{"compound": "double perovskite TaGaCa2O6", "method": "PBE", "formation energy per atom [eV atom⁻¹]": -2.75}
{"compound": "orthorhombic VBr3", "space_group": "Ama2", "method": "r2SCAN+U+rVV10", "magnetization M [μB per atom]": 0.50}
{"compound": "monoclinic CuF2", "method": "r2SCAN", "max. atomic moment [μB]": 0.74, "magnetization [T]": 0.00, "E(lowest non-FM order) − E(FM) [meV per magnetic atom]": -26.9, "measured": "ordered moment = 0.75 μB (monoclinic distorted rutile, for Cu, neutron powder diffraction)"}
{"compound": "tetragonal Fe2RbO4", "space_group": "I-4", "method": "r2SCAN", "mass density [g cm⁻³]": 3.55, "cohesive energy per atom [eV atom⁻¹]": 4.66}
{"compound": "hexagonal SnPtLa", "space_group": "P6_3mc", "method": "r2SCAN", "mean atomic volume [Å³ per atom]": 25.1, "measured": "SnPtLa (Pnma): volume = 23.63 Å³/atom (diffraction)"}
{"compound": "orthorhombic CrSBr", "space_group": "Pmmn", "method": "HSE06", "computed direct band gap [eV]": 1.78, "measured": "optical gap = 1.37 eV (20 K, exciton resonance from polarised reflectance)"}
{"compound": "tetragonal Cu2TiLi", "space_group": "P4/nmm", "method": "r2SCAN", "mean atomic volume [Å³ per atom]": 13.7}
{"compound": "rhombohedral Ca2OI2", "space_group": "R-3m", "method": "HSE06", "computed Eg [eV]": 3.12}
{"compound": "monoclinic LuO2H", "space_group": "P2_1/m", "method": "r2SCANh", "computed direct band gap [eV]": 5.37, "mass density [g cm⁻³]": 8.37}
{"compound": "tetragonal Sc2Ce2Si2N", "space_group": "I4/mmm", "method": "PBE", "computed Eg [eV]": 0.00}
{"compound": "Zr6FeAl2", "space_group": "P-62m", "method": "PBE", "mean atomic volume [Å³ per atom]": 20.2, "measured": "volume = 20.29 Å³/atom (diffraction)"}
{"compound": "Na3Cu7S7", "space_group": "R3m", "method": "r2SCAN", "energy relative to competing phases [meV atom⁻¹]": 23, "electronic density of states at the Fermi level N(EF) [per eV per atom]": 0.60}
{"compound": "Gd2O2Te", "space_group": "I4/mmm", "method": "r2SCAN+rVV10", "max. atomic moment [μB]": 6.85, "magnetization [T]": 0.00, "E(lowest non-FM order) − E(FM) [meV per magnetic atom]": -6}
{"compound": "rhombohedral Ag5La2Ca3", "space_group": "R-3m", "method": "r2SCAN", "magnetization M [μB per atom]": 0.00}
{"compound": "hexagonal ZrCu2F10", "space_group": "P-6m2", "method": "r2SCAN", "formation energy per atom [eV atom⁻¹]": -2.48}
{"compound": "rhombohedral Sb4Se3", "space_group": "R-3m", "method": "PBE", "formation energy per atom [eV atom⁻¹]": -0.18}
{"compound": "tetragonal Mg3B2N4", "space_group": "P4_2/nnm", "method": "r2SCAN", "magnetization M [μB per atom]": 0.00}
{"compound": "rhombohedral NaPF6", "space_group": "R-3", "method": "r2SCAN", "mean atomic volume [Å³ per atom]": 12.6, "measured": "NaPF6 (Fm-3m): volume = 13.79 Å³/atom (diffraction)"}
{"compound": "monoclinic CaCd2FeS4O16", "space_group": "Pm", "method": "r2SCAN", "remark": "the magnetic order is undecided", "max. atomic moment [μB]": 3.47, "magnetization [T]": 0.16}
{"compound": "monoclinic LiClO4·H2O", "space_group": "C2", "method": "r2SCAN+rVV10", "magnetization M [μB per atom]": 0.00}
{"compound": "monoclinic Sn2Hf5S12", "space_group": "C2/m", "system": "NSP calculation", "method": "PBE", "formation energy per atom [eV atom⁻¹]": -1.33}
{"compound": "monoclinic Mn2SrO4", "space_group": "P2_1/m", "method": "r2SCAN", "max. atomic moment [μB]": 3.19, "magnetization [T]": 0.00, "E(lowest non-FM order) − E(FM) [meV per magnetic atom]": -83}
{"compound": "hexagonal Al3Pd2Er3Si", "space_group": "P-62m", "method": "PBE", "mass density [g cm⁻³]": 7.72, "electronic density of states at the Fermi level N(EF) [per eV per atom]": 0.36}
{"compound": "tetragonal CaI2", "space_group": "P4_2/m", "method": "r2SCAN", "computed direct band gap [eV]": 4.29}